With r²SCAN+rVV10, we obtain for monoclinic KNaSi2O5 in P2_1/c, #14 a volume per atom of 13.2 Å³ per atom. Experimentally, it has a volume of 14.52 Å³/atom (diffraction).

Calculations on V4C3 in Cmmm (spin-orbit: if heavy) with r²SCAN with the coupling to phonons yield a r2SCAN electronic specific heat coefficient γ, including any spin-orbit correction of 15.81 mJ/(mol K²).

With r2SCAN, we obtain for rhombohedral Na7Sr8Mg9 in R-3m, #166 a net spin moment of 0.00 μB per atom.

Calculations on monoclinic GaAlO3 in Cc, #9 with r2SCAN yield a hydrostatic piezoelectric charge coefficient of 3.3 pC/N, a largest shear piezoelectric strain constant of 15.4 pC/N, a maximum thickness-shear electromechanical coupling coefficient k² of 10.6 % and a clamped-film sensing figure of merit of 11.1 GV/m.

Calculations on monoclinic Mg2HgSe3 in Cc, #9 with r²SCAN+rVV10 yield a bulk elastic modulus of 51 GPa.

With r²SCAN+rVV10, we obtain for monoclinic NaCuAl2Te4 in C2, #5 a net spin moment of 0.00 μB per atom.

Calculations on triclinic Na2BaPdV2O8 in P-1, #2 with r²SCAN+rVV10 yield a net spin moment of 0.00 μB per atom.

Calculations on Rb4Ge2Sb2OS7I2 in P1 with HSE06 yield a calculated VBM–CBM gap of 2.94 eV.